DFT results

Compound & Space group & Case & experiment & Functional & Result \\
\hline
HfTi3N & Pmn21 & neutral Ti vacancy (13-fold site), 30-atom cell & - & DFT (r2SCAN) & density of states within about 0.4 eV of the Fermi level 0.803 states/eV per atom \\
Cr3Si-type V$_3$Pt & - & - & - & DFT (LDA) & density of states within about 0.4 eV of the Fermi level 1.274 states/eV per atom \\
hexagonal ScPd$_6$Sn$_2$ & P$\bar{6}$2m & - & - & v2-sregTM & density of states within about 0.4 eV of the Fermi level 0.312 states/eV per atom \\
tetragonal YMnRuC$_2$ & I$\bar{4}$m2 & neutral yttrium monovacancy ($\mathrm{V_{Y}}$), cell size N$_{atoms}$ = 25 & - & DFT (LDA) & density of states within about 0.4 eV of the Fermi level 0.706 states/eV per atom; spin polarisation near the Fermi level -7.30 %; net spin moment of the cell 1.735 μB; largest spin moment on one atom 0.391 μB \\
LuPd2Si2 & I4/mmm & neutral Pd vacancy, 25-atom cell & - & DFT (PBEsol) & density of states within about 0.4 eV of the Fermi level 0.471 states/eV per atom \\
trigonal SnNbVS$_6$ & P3m1 & phosphorus-for-sulfur substitution ($\mathrm{P_{S}}$) (site 5 of 6), x_P = 16.7% & - & r2SCAN+D3(BJ) & density of states within about 0.4 eV of the Fermi level 0.352 states/eV per atom; spin polarisation near the Fermi level 60.18 %; net spin moment of the cell 1.048 μB; largest spin moment on one atom 1.266 μB \\
NiAg11Sn4 & Pmm2 & Bi substituting for Sn (site 1 of 4), 1 in 8 & - & hybrid DFT (HSE06) & density of states within about 0.4 eV of the Fermi level 0.274 states/eV per atom \\
MgCu3Ga2 & P63/mmc & Ag substituting for Mg, 1 in 6 & - & DFT (r2SCAN) & density of states within about 0.4 eV of the Fermi level 0.260 states/eV per atom \\
rhombohedral Zr$_2$WTi$_2$C$_5$ & R$\bar{3}$m & - & - & r2SCAN+SOC & density of states within about 0.4 eV of the Fermi level 0.226 states/eV per atom \\
tetragonal CoNi$_2$Pd$_4$Sb & P4/mmm & - & - & DFT (r2SCAN) & density of states within about 0.4 eV of the Fermi level 0.714 states/eV per atom; spin polarisation near the Fermi level -55.64 %; largest spin moment on one atom 2.265 μB \\
tetragonal Sc$_3$RhAu$_2$ & P4/mmm & neutral scandium monovacancy ($\mathrm{V_{Sc}}$) (next to 4 Au, 4 Rh and 6 Sc), cell size N$_{atoms}$ = 24 & - & DFT (PBEsol) & density of states within about 0.4 eV of the Fermi level 0.761 states/eV per atom \\
rhombohedral Ru$_6$NiAl$_7$ & R$\bar{3}$ & tin-for-aluminum substitution ($\mathrm{Sn_{Al}}$) (next to 2 Ni and 6 Ru), 1-in-14 replacement & - & DFT (r2SCAN) & density of states within about 0.4 eV of the Fermi level 0.612 states/eV per atom \\
full-Heusler ScCo$_2$Sn & - & - & ordered moment 0.55 μB (for Co, magnetization at 5 K) & DFT (r2SCAN) & density of states within about 0.4 eV of the Fermi level 0.494 states/eV per atom; spin polarisation near the Fermi level 14.89 %; largest spin moment on one atom 0.849 μB \\
tetragonal Ti$_2$In$_5$ & P4/mbm & vanadium-for-indium substitution (site 2 of 2), 1-in-20 replacement & - & DFT (PBEsol) & density of states within about 0.4 eV of the Fermi level 0.735 states/eV per atom; spin polarisation near the Fermi level -1.23 %; net spin moment of the cell 2.2 μB; largest spin moment on one atom 2.130 μB \\
tetragonal UPTe & I4/mmm & - & ordered moment 1.44 μB (for U, at liquid helium temperature, by neutron diffraction) & hybrid DFT (HSE06) & density of states within about 0.4 eV of the Fermi level 0.351 states/eV per atom; spin polarisation near the Fermi level 40.10 %; largest spin moment on one atom 1.947 μB \\
orthorhombic ZrTi$_2$MoGe$_8$ & C222 & - & - & vdW-DF3-opt1 & density of states within about 0.4 eV of the Fermi level 0.411 states/eV per atom; energy of mixing from ZrTiGe4 and TiMoGe4 in the F222 structure -7.884 meV/atom \\